According to r2SCAN, the (100) face of WCo3 in I4/mmm (7.1-Å-thick slab) (remark: doubtful) has a magnetization M of 0.76 μB per atom. According to r2SCAN, the (001) face of UCrO4 in P21/c (8.0-Å-thick slab) (remark: doubtful) has a magnetization M of 0.56 μB per atom. At the PBEsol level, ZrCr3Mo3P4 in P-6m2 shows a magnetization M of 0.12 μB per atom. At the HLE17 level, CoPt2Cu in P4/mmm shows a magnetization M of 0.63 μB per atom. At the r2SCAN level, Ni4ZnO5 in C2/m (remark: not the ground state) shows a magnetization M of 0.80 μB per atom. At the PBEsol level, the (100) surface of Co2Pt2Ni3 in C2/m (8.0 Å film) shows a magnetization M of 0.96 μB per atom. According to r2SCAN+rVV10, Ru2Co3 in C2/m has a magnetization M of 1.51 μB per atom. According to PBEsol, the (100) face of UNi2As2 in P4/nmm (6.2-Å-thick slab) has a magnetization M of 0.40 μB per atom. As measured, MnGaGe (P4/nmm) has a net moment of 0.553 μB/atom (at 4.2 K, from the saturation magnetisation). According to LDA, MnGaGe in P4/nmm has a magnetization M of 0.48 μB per atom. According to PBEsol, the (010) face of Fe4Co4PtNi in Amm2 (5.4-Å-thick slab) has a magnetization M of 1.95 μB per atom. According to PBEsol, IrRh5Co8 in C2 has a magnetization M of 0.98 μB per atom. At the r2SCAN+SOC level, the (100) face of CrAl4 in I4/m (9.7-Å-thick slab) (remark: doubtful) shows a magnetization M of 0.24 μB per atom. At the HSE06 level, Cs2CuAgCrTe4 in Cm shows a magnetization M of 0.30 μB per atom. At the PBEsol level, the (110) face of Zr3Mn2Zn in P4/mmm (9.0-Å-thick slab) shows a magnetization M of 0.38 μB per atom. According to BLYP, ZrCrAlC in P-6m2 has a magnetization M of 0.35 μB per atom. According to PBEsol, FeRhCo2 in I-4m2 has a magnetization M of 1.50 μB per atom. At the r2SCAN+rVV10 level, the (10-10) face of Cs2SrMnBr6 in P-3m1 (6.7-Å-thick slab) shows a magnetization M of 0.50 μB per atom. According to r2SCAN, the (10-10) face of Nb2CrFe3 in P63/mmc (8.3-Å-thick slab) (remark: doubtful) has a magnetization M of 0.88 μB per atom. At the PBEsol level, the (010) surface of CoPt5 in Cmmm (5.8 Å film) shows a magnetization M of 0.58 μB per atom. At the r2SCAN level, Pt4Ni in C2/m shows a magnetization M of 0.34 μB per atom. According to r2SCAN, the (001) face of PuB12 (plutonium dodecaboride) in Fm-3m (11.1-Å-thick slab) has a magnetization M of 0.42 μB per atom. According to r2SCAN, the (11-20) face of PdNi6 in R-3m (5.0-Å-thick slab) has a magnetization M of 0.75 μB per atom. According to PBEsol, the (101) face of Tl2MnCl2Br4 in I4/mmm (17.1-Å-thick slab) has a magnetization M of 0.33 μB per atom. According to PBEsol, the (100) surface of U2Rh2In in P4/mbm (7.5 Å film) has a magnetization M of 0.83 μB per atom.